Simulation summary

LDA (VWN) gives MoCl6 (space group P-31m) (at a pressure of 1.5 GPa) a theoretical smallest valence-to-conduction band gap at the same k-point of 0.942 eV. LC-ωPBE predicts that AlB2P2As (space group Imm2) (biaxial ε∥ = +0.5%, (100) plane) has a theoretical smallest valence-to-conduction band gap at the same k-point of 6.060 eV. HSE06 predicts that ScInN2 (space group R-3m) (at 3 GPa) has a theoretical smallest valence-to-conduction band gap at the same k-point of 3.779 eV. HSE06 gives In3ScO6 (space group R-3) a theoretical smallest valence-to-conduction band gap at the same k-point of 3.692 eV. rVV10 predicts that FeSi-type RuSi (space group P213) (+1.5% uniaxial strain along [001]) has a theoretical smallest valence-to-conduction band gap at the same k-point of 0.309 eV. As measured, unstrained RuSi (P213) has a band gap of 0.26 eV (electrical transport). mBEEF gives Y2H2O2SeS (space group Pm) (using the In2H2O2SeS cell parameters) a theoretical smallest valence-to-conduction band gap at the same k-point of 3.066 eV. HSE06 predicts that HgZnCdSe3 (space group Cc) (-1% uniaxial strain parallel to [010]) has a theoretical smallest valence-to-conduction band gap at the same k-point of 1.116 eV, an E_strained − E_unstrained of 0.479 meV atom⁻¹ and an axial stress under uniaxial loading (tensile positive) of -0.568 GPa. HSE06 gives Rb2PbCl6 (space group P-3m1) a theoretical smallest valence-to-conduction band gap at the same k-point of 2.654 eV.